Crystal  Symmetry  Case  Theory  Remark  Result  experiment
HfZrTiN3  #187  -  PET-OMAD-S (machine-learned potential)  without LO-TO splitting  top optical phonon 666 cm-1  -
HfTi3Si2Ge2  Pm  -  r2SCAN  -  density of states within about 0.2 eV of the Fermi level 0.263 states/eV per atom  -
Mg4CdSnO6  #164  with the lattice vectors of Mg4CdZnO6  PBEsol  -  calculated smallest direct gap 1.097 eV  -
KHF2  #140  uniaxially strained by +1.5% along [100]  PET-OMat-S+D3(BJ) (machine-learned potential)  -  volume 13.7 Å³/atom  unstrained KHF2 (I4/mcm): volume = 13.68 Å³/atom (diffraction)
HfZr2VO8  #121  -  PBEsol  -  net moment 0.08 μB/atom  -
ordered LiTa0.5Nb0.5O3  #225  -  PBEsol  without LO-TO splitting  top optical phonon 977 cm-1  -
CrAsS4  -  2D slab  r2SCAN  not the ground state  largest spin moment on one atom 2.978 μB  -
CuCd2ZnO4  #156  -  PBE  -  density of states within about 0.2 eV of the Fermi level 0.463 states/eV per atom; spin polarisation near the Fermi level -59.27 %; largest spin moment on one atom 0.400 μB  -
antifluorite Mg2Pb  -  (001) biaxial strain, ε = -1.5%  EAM (force field)  without LO-TO splitting  top optical phonon 161 cm-1  -
MgSnGe2O7  C2  -  PBEsol  -  mean electron mass 0.29 m_e  -
BaFe2V2O9  #36  -  r2SCAN  -  net moment 0.00 μB/atom  -
BSb  #42  -  LDA  -  volume 22.0 Å³/atom  -
BeGeCTe  #160  with the lattice vectors of BeSnCTe  PBEsol  -  density of states within about 0.2 eV of the Fermi level 0.561 states/eV per atom; mean Fermi velocity 6.025 10⁵ m/s  -
Na2SiO3  #36  (010) biaxial strain, ε = +1.2%  revPBE  doubtful  hole mass (harmonic mean over directions) 3.357 m_e  -
MgZnO2  P4/mmm  +3% biaxial strain in the (001) plane  PET-OMat-S+D3(BJ) (machine-learned potential)  -  lowest optical phonon at the zone centre (negative if imaginary) 157.4 cm⁻¹  -
BaSr2Ti3O9  #164  -  r2SCAN  doubtful: it includes the strain energy of another functional's geometry  energy of formation -3.46 eV/atom  -
BaB6  #221  -  RPBE+D3  -  lowest optical phonon at the zone centre (negative if imaginary) 184.0 cm⁻¹  -
ordered Ge0.5Si0.5O2  #65  (001) biaxial strain, ε = +1%  GW (G0W0@PBE)  -  calculated smallest direct gap 5.377 eV  -
Sr2TiReO6  #225  -  PBEsol  -  density of states within about 0.2 eV of the Fermi level 0.409 states/eV per atom; spin polarisation near the Fermi level 6.39 %; largest spin moment on one atom 0.105 μB  -
CaBe2N2  #164  -  LDA  -  mean electronic relative permittivity 5.716; long-wavelength refractive index (mean over directions) 2.391; birefringence (extraordinary less ordinary index) 0.147  -
PtRu2GaAl2  #65  -  PET-OMat-S (machine-learned potential)  -  volume 13.9 Å³/atom  -
B2 CoFe  Pm-3m  -1.2% biaxial strain in the (001) plane  MEAM (force field)  -  lowest optical phonon at the zone centre (negative if imaginary) 287.0 cm⁻¹  -
Sr2F3Cl  #160  -  PBEsol  -  lowest optical phonon at the zone centre (negative if imaginary) 67.23 cm⁻¹; mean electronic relative permittivity 2.446; long-wavelength refractive index (mean over directions) 1.564; birefringence (extraordinary less ordinary index) -0.006  -
Mg2ZnO3  #164  uniaxially strained by -2.4% along [0001]  r2SCAN  -  volume 9.3 Å³/atom  -